First-principles data

When antimony at the selenium position (next to 2 Pt and 1 Zr) in a sheet of Pt₂ZrSe₃Te₃ (11.1% Sb doping) is calculated with DFT-r2SCAN (remark: doubtful), the WF is 4.83 eV.
When a neutral Al vacancy (site 4 of 5) in TaMnAl10 (P312) (36-atom cell, from the pure elements) is calculated with SevenNet-0 (machine-learned potential), the defect formation energy is 0.79 eV.
We ran DFT-r2SCAN on Mg2Cd2SeTe3 (C2) and found that its a is 14.29 Å, its b lattice parameter is 6.388 Å and its cell parameter along the c axis is 6.392 Å.
When the (100) face of Cr₂WNbN₂ (P4/nmm, no. 129) (9.0 Å thin film) is calculated with DFT-PBE (remark: doubtful), the WF is 4.20 eV.
We ran DFT (LDA) on a nanosheet of 2H-WSSe (N = 3 layers) (remark: doubtful) and found that its ionisation energy is 4.04 eV.
When a neutral Te vacancy in Ba2OTe (C2/m) (under +0.75% of biaxial strain in the (11-20) plane (on the ordered crystal's own axes), 36-atom cell) is calculated with DFT-PBE (remark: doubtful: the moment doesn't fit the electron count, so bands are partly filled on this k-mesh), the net spin magnetization integrated over the cell is 1.017 μB and the largest local spin magnetic moment μ_spin is 0.016 μB.
We ran DFT (LDA) on the (110) face of B2 AlIr (Pm3̄m, no. 221) (10.6 Å thin film) (remark: doubtful: it includes the strain energy of another functional's geometry) and found that its surface energy σ is 2.17 J/m2.
We ran r2SCAN+D3(BJ) on P substituting for Se (next to 2 Hf and 1 Pt) in HfPtS2Se2 (Pm) (1 in 8) and found that its a is 5.938 Å, its b lattice parameter is 3.611 Å, its cell parameter along the c axis is 6.043 Å, its mean dopant-site bond length (CN = 3) is 2.567 Å and its ΔV_atom/V_atom is -0.995 %.
When TiHfSr₂O₆ (P4mm, no. 99) is calculated with DFT-PBEsol, the effective mass of electrons is 0.64 mₑ.
When the (010) face of monoclinic Cu₂GeS₃ (Cc, no. 9) (5.6 Å thin film) is calculated with PET-OMat-S (machine-learned potential), the surface energy σ is 0.36 J/m2.
When gallium at the carbon position in SiCO₄ (P2₁, no. 4) (on 1 of 4 sublattice sites) is calculated with WC (remark: doubtful: it includes the strain energy of another functional's geometry), the substitution energy E_sub is -1.13 eV.
When SnTaSe₄ (P2/m, no. 10) is calculated with PBE+D3(BJ), the a is 5.912 Å, the b lattice parameter is 3.625 Å, the cell parameter along the c axis is 6.784 Å, the volumetric mass density is 7.032 g/cm^3, the average distance from each atom to its closest neighbor is 2.621 Å and the conventional-cell β is 91.30 °.
When MoWSi₄ (Cmmm, no. 65) is calculated with WC (remark: doubtful), the density of states within about 0.2 eV of the Fermi energy is 0.088 states/eV per atom.
We ran DFT-PBE on the neutral zirconium vacancy (site 1 of 2) in TiZr₂HfN₄ (R3m, no. 160) (cell size N_atoms = 32) and found that its average outward breathing displacement of the defect's nearest neighbours is 0.071 Å and its largest displacement magnitude among host-lattice atoms is 0.087 Å.
We ran SevenNet-l3i5 (machine-learned potential) on the neutral lead vacancy in a sheet of PbO (36-atom simulation cell, O-rich chemical potentials) and found that its defect formation energy is 1.03 eV.
We ran DFT-PBEsol on Cs2MgZnF6 (Fm-3m) and found that its shear modulus (VRH average) is 36.57 GPa, its aggregate Young's modulus Y (VRH) is 94.10 GPa, its maximum zone-centre vibrational frequency of the computational cell is 413.2 cm-1, its energy of mixing ΔE_mix (reference states: CsMgF₃ and CsZnF₃, both in space group Pm3̄m) is 1.097 meV/atom, its VRH Poisson's ratio is 0.287 and its longitudinal acoustic velocity (polycrystalline average) is 4.795 km/s.
We ran DFT-PBE on the (010) face of Nb₅TaP₆ (Imm2, no. 44) (10.0 Å thin film) and found that its WF is 4.61 eV.
When the neutral nitrogen vacancy (site 9 of 16) in Si₂GeN₄ (P1, no. 1) (pure-element reservoirs, 28-atom supercell) is calculated with r2SCAN+rVV10 (remark: doubtful: it includes the strain energy of another functional's geometry), the defect formation energy is 4.70 eV.
When chlorine at the selenium position (site 2 of 2) in In₄TeSe₂S (P3m1, no. 156) (on 1 of 8 sublattice sites) is calculated with PBE+D3(BJ) (remark: doubtful: the moment doesn't fit the electron count, so bands are partly filled on this k-mesh), the theoretical HOMO-LUMO gap is 0.000 eV.
When antimony at the tantalum position in WTaS₃Se (P3m1, no. 156) (on 1 of 4 sublattice sites) is calculated with rVV10, the density of states within about 0.4 eV of the Fermi energy is 0.243 states/eV per atom.
When the (110) face of xenotime-type ScPO₄ (7.0 Å thin film) is calculated with r2SCAN+rVV10, the theoretical VBM–CBM gap is 4.72 eV. When bulk ScPO4 (I41/amd) is measured, the band gap is 7.2 eV.
We ran DFT-r2SCAN on the (010) face of m-ZrLi₂O₃ (9.1 Å thin film) and found that its E_vac − E_CBM is 2.15 eV.
When the (111) face of FeSr₂H₆ (Fm3̄m, no. 225) (8.6 Å thin film) is calculated with DFT-HSE06 (remark: doubtful), the ionisation energy is 3.75 eV.
We ran PBE+D3(BJ) on Mo₃S₄Se₂ (Cm, no. 8) and found that its a is 15.32 Å, its b lattice parameter is 3.195 Å, its cell parameter along the c axis is 7.139 Å, its volumetric mass density is 5.881 g/cm^3, its average distance from each atom to its closest neighbor is 2.427 Å and its conventional-cell β is 111.9 °.